[r2SCAN] Cr4CuS8V in Cm: net magnetic moment μ = 0.00 μB per atom
[PBE] BaCrO4 in I41/a: net magnetic moment μ = 0.00 μB per atom
[r²SCAN+rVV10] CrOCl in Pmmn: frozen-geometry energy gain of ferromagnetic over antiparallel order = 0.1 meV per magnetic atom, change in E_AFM − E_FM per 1% volume expansion = 0.00 meV per magnetic atom, moment magnitude with parallel spin alignment relative to that with antiparallel alignment = 1.00, excess volume ΔV/V of the FM configuration over the antiparallel configuration = 0.00 %, absolute change in E_AFM − E_FM at ΔV/V = +1% = 0.00 meV per magnetic atom, unsigned relative volume change to equalize the energies of the two spin orders = 32.1 %
[HSE06] GaHfS3 in P-3m1: theoretical band gap E_g = 1.27 eV
[r2SCAN] O4PbTlV in Ama2: bulk modulus B_0 = 33 GPa
[PBE] MgCr2O4 in Fd-3m: theoretical band gap E_g = 1.77 eV; vs measured: MgCr2O4 (Fd-3m): band gap 3.1 eV (nanostructure)
[r2SCAN] BC2ISr in P21: E_form = -0.80 eV/atom
[r²SCAN+rVV10] Fe3O6Ti in R3: net magnetic moment μ = 0.40 μB per atom
[r²SCAN+rVV10] BiInSe2S in Pnma: theoretical band gap E_g = 1.43 eV
[r2SCAN] Cr9MoS16Tl2 in P-1: ρ_calc = 4.67 g/cc, energy above the convex hull of competing phases = 24 meV/atom, atomisation energy per atom = 4.14 eV/atom
[r²SCAN+rVV10] ordered Ba0.5Sr0.5I2 in Pmc21: cell volume per atom = 40.0 Å³/atom
[optB86b-vdW] AcBrO in P4/nmm: ρ_calc = 7.79 g/cc, energy above the convex hull of competing phases = -202 meV/atom; vs measured: density 7.89 g/cm³ (298 K)
[r²SCAN+rVV10] BrGdH in R-3m: largest atomic magnetic moment = 6.97 Bohr magnetons, μ_0M_s = 0.00 T, energy by which FM order is favored over the best competing order = -128 meV per magnetic atom
[PBE] Ir2LuPa in Amm2: net magnetic moment μ = 0.00 μB per atom
[PBE] BeRu in Pm-3m: ρ_calc = 8.47 g/cc, energy above the convex hull of competing phases = 81 meV/atom, atomisation energy per atom = 5.40 eV/atom, D(E_F) = 0.95 per eV per atom
[r2SCAN] EuCu4Al8 in I4/mmm: E_form = -0.32 eV/atom
[r2SCAN] Li6Tl2Pb in Cmmm, no spin: theoretical band gap E_g = 0.00 eV
[r2SCAN] RhIrAl2 in Fm-3m: E_form = -1.11 eV/atom
[r2SCAN] Li4PdCdGe2 in R3m: E_form = -0.43 eV/atom
[r2SCAN] Co4Cu3MgO12 in Im-3: ρ_calc = 6.17 g/cc, energy above the convex hull of competing phases = 59 meV/atom, atomisation energy per atom = 4.48 eV/atom, D(E_F) = 0.43 per eV per atom
[r²SCAN+U] Bi2FeMgO6 in R3: E_form = -1.68 eV/atom
[r²SCAN+D4] C3Cl4Se2 in P21/m: cell volume per atom = 21.6 Å³/atom
[r2SCAN] Na5FeO3 in Cm: largest atomic magnetic moment = 3.36 Bohr magnetons, μ_0M_s = 0.00 T, energy by which FM order is favored over the best competing order = -35 meV per magnetic atom
[r2SCAN] AgFeCr4S8 in F-43m: net magnetic moment μ = 0.50 μB per atom
[r2SCAN] RbOH·3H2O in Cm: ρ_calc = 2.19 g/cc, energy above the convex hull of competing phases = 30 meV/atom, atomisation energy per atom = 3.52 eV/atom
[r2SCAN] AlHfRu in Pnma: cell volume per atom = 16.7 Å³/atom
[r2SCAN] B2Co in Pnma, no spin: cell volume per atom = 8.1 Å³/atom
[r2SCAN] GaIrNpRhSi in P4/nmm: net magnetic moment μ = 0.00 μB per atom
[r²SCAN+D4] (C3H3N3)2(I2) in P-1: ρ_calc = 2.37 g/cc, energy above the convex hull of competing phases = 429 meV/atom
[r²SCAN+U] orthorhombic CaMoO3: theoretical band gap E_g = 1.19 eV
[r²SCAN+U] Ac3Fe4LaO12 in C2/m: E_form = -2.85 eV/atom
[r2SCAN] Cu2PtSe6 in Pnnm: net magnetic moment μ = 0.00 μB per atom